Computed values

With PBE+D3(BJ), we obtain for a 2D sheet of Bi2Sb2SeTe5 a conduction band minimum below the vacuum level of 4.38 eV.

With rSCAN, we obtain for hexagonal close-packed cadmium a D(E) averaged from about 0.2 eV below to about 0.2 eV above EF of 0.214 states/eV per atom and a mean magnitude of the group velocity on the Fermi surface of 14.64 10⁵ m/s.

With PET-OMat-S (machine-learned potential), we obtain for Ca2SiN2Cl2 in C2/m (at 2 GPa) a V/N of 19.5 A^3/atom.

With r2SCAN, we obtain for PbFe2SnO6 in P4/mmm (remark: doubtful) a DOS spin polarization near EF of 27.00 %.

Calculations on InBNAs in P3m1 with LDA yield a V/N of 14.0 A^3/atom.

With HSE06@PBE, we obtain for B1 strontium telluride (ε_biax = +1.5% in the (001) plane) a calculated energy band gap of 2.46 eV. Experiment gives unstrained SrTe (Fm-3m) a smallest direct gap of 3.6 eV (optical spectroscopy).

Calculations on Mg4S2SeTe in P3m1 with AM05 (remark: doubtful: it includes the strain energy of another functional's geometry) yield a formation energy of -1.13 eV atom⁻¹.

With PBE, we obtain for InAuO in Cmme a D(E) averaged from about 0.4 eV below to about 0.4 eV above EF of 0.131 states/eV per atom.